DFT results

| compound | symmetry | case | functional | remark | result | experiment |
|---|---|---|---|---|---|---|
| Ga2CoHf6 (11-20) surface | P-62m | - | r2SCAN | - | E_surf 1.89 J m⁻² | - |
| CoMgO2 | P2_1/m | - | r2SCAN+U | - | total magnetic moment per atom 0.00 μB per atom | - |
| Ca4SnS5 | I4/mmm | (112) surface | r2SCAN+rVV10 | - | E_surf 0.61 J m⁻² | - |
| Al2Co | Fd-3m | - | r2SCAN | - | ρ 4.79 g/cm^3; decomposition energy (negative if stable) 45 meV/atom; cohesive energy 4.36 eV atom⁻¹; electronic DOS g(E_F) 0.50 per eV per atom | - |
| Ti6BAs2 | P-62m | - | the RPA on formation and cohesion (on r2SCAN's orbitals) | - | RPA cohesive energy 5.14 eV atom⁻¹ | - |
| MgSr3Sb2O9 | P-3m1 | - | HSE06 | - | calculated E_g^dir 3.21 eV | - |
| Sn2Ti (011) surface | Fddd | - | r2SCAN | - | vacuum work function 3.99 eV | - |
| C14H12O3N4 | P2_1 | - | HSE06 | - | calculated E_g^dir 2.63 eV | - |
| Co4MgSc5 (001) surface | P4/mmm | - | r2SCAN | - | E_surf 0.95 J m⁻² | - |
| ZnMn2C | P6_3/mmc | - | r2SCAN | - | B_0 140 GPa | - |
| FeCaO2 | P-42_1m | - | HSE06 fit to orders, Monte Carlo | classical, and 399 K with the quantum factor | T_N (HSE06, fit to magnetic configurations) 266 K | Néel temperature 420 K |
| C22F14 (perfluoropentacene) | C2/m | - | G0W0 with the Bethe-Salpeter equation (from r2SCAN) | - | calculated E_g^opt (G0W0+BSE) 3.28 eV; lowest direct exciton energy (G0W0+BSE) 3.32 eV; calculated exciton binding energy included in the optical gap 1.13 eV; lowest singlet exciton binding energy based on G0W0 quasiparticle energies 1.13 eV | C22F14 (P21/c): optical gap 1.78 eV (film, spectroscopic ellipsometry) |